BaNb₂O₆ (space group C2/m), (010) face, 7.8 Å thick film; HSE06; calculated direct band gap 5.237 eV; vs measured: bulk BaNb2O6 (C2221): band gap 3.84 eV (powder, diffuse reflectance)